Volume: theory against experiment

Tb2SnS5 (Pbam)
- calculated, DFT-PBE: 21.23 Å³/atom
- calculated, r²SCAN+rVV10: 20.69 Å³/atom
- calculated, DFT-r2SCAN: 20.96 Å³/atom
- lab: 20.64 Å³/atom (293 K, diffraction)

PrPdIn2 (I4mm)
- calculated, DFT-r2SCAN: 23.19 Å³/atom
- lab: 22.60 Å³/atom (diffraction)

NaBC6H3F5 (P21)
- calculated, r²SCAN+rVV10: 10.82 Å³/atom
- lab: 11.77 Å³/atom (173 K, diffraction)

C6H7NO2 (P-1)
- calculated, r²SCAN+rVV10: 8.54 Å³/atom
- lab: 9.00 Å³/atom (153 K, diffraction)

cryolite-type Na3VF6
- calculated, DFT-PBE: 13.12 Å³/atom
- calculated, r²SCAN+U: 12.33 Å³/atom
- lab: 12.56 Å³/atom (diffraction)

C6O6N3I3 (C2/c)
- calculated, r²SCAN+D4: 18.93 Å³/atom
- lab: 19.36 Å³/atom (293 K, diffraction)

CsH5I2O6F4 (P21/c)
- calculated, DFT-r2SCAN: 13.77 Å³/atom
- lab: 13.66 Å³/atom (296 K, diffraction)

Zn2(SeO3)Cl2 (P21/c)
- calculated, r²SCAN+rVV10: 18.14 Å³/atom
- calculated, r²SCAN+D4: 18.34 Å³/atom
- lab: 18.55 Å³/atom (123 K, diffraction)

Mn5Si2 (P41212)
- calculated, DFT-r2SCAN: 12.79 Å³/atom
- lab: 12.35 Å³/atom (diffraction)

C6H8FNO2 (P212121)
- calculated, r²SCAN+rVV10: 7.79 Å³/atom
- lab: 8.22 Å³/atom (150 K, diffraction)
- lab: 8.28 Å³/atom (150 K, diffraction)
- lab: 8.30 Å³/atom (150 K, diffraction)

C4H5AgN4S2 (P-1)
- calculated, r²SCAN+rVV10: 12.21 Å³/atom
- lab: 13.21 Å³/atom (293 K, diffraction)

Co2Ta9S6 (P-62m)
- calculated, DFT-r2SCAN: 17.82 Å³/atom
- lab: 17.57 Å³/atom (diffraction)